DFT results

Crystal  Space group  Case  Theory  Remark  Result  lab value
CuAgGeS2Te  Cm  -  r2SCAN  -  hole effective mass (harmonic mean over directions) 0.262 m₀  -
KF  Fm-3m  +0.8% biaxial strain in the (111) plane  SCAN  -  average volume per atom 18.7 Å^3/atom  unstrained KF (Fm-3m): volume 19.11 Å³/atom (diffraction)
monoclinic BaAsBS4  C2/m  -  SevenNet-0 (machine-learned potential)  without LO-TO splitting  highest optical phonon frequency at Γ 855 cm-1  -
trigonal RbPtO6Cl  P312  -  r²SCAN0+SOC  -  calculated E_gap 4.38 eV  -
MgPtPd2  P4/mmm  +1% biaxial strain in the (001) plane  r2SCAN  without LO-TO splitting  highest optical phonon frequency at Γ 259 cm-1  -
rhombohedral Ti2Nb2Ru  R-3m  -  PET-OMat-S (machine-learned potential)  -  ΔEf -0.19 eV atom⁻¹  -
rhombohedral Hf4Mo  R-3m  -  PBEsol+DMFT  -  maximum long-time d-shell magnetic moment in the paramagnetic phase 0.082 Bohr magnetons; maximum equal-time d-shell moment 1.702 Bohr magnetons; quasiparticle mass enhancement 1.024  -
monoclinic TiNbC  Cm  -  BLYP  -  N(E) within ~0.4 eV of EF 0.767 states/eV per atom  -
hexagonal ZrTiC  P-62m  -  rev-vdW-DF2  -  N(E) within ~0.2 eV of EF 0.670 states/eV per atom  -
monoclinic FeNi2Te4  C2/m  external pressure of 2.5 GPa  PBEsol  without LO-TO splitting  highest optical phonon frequency at Γ 225 cm-1  -
monoclinic CSi3  C2/m  -  LDA  -  N(E) within ~0.2 eV of EF 0.127 states/eV per atom  -
rhombohedral YZr2  R-3m  -  PBEsol  -  ΔEf 0.10 eV atom⁻¹  -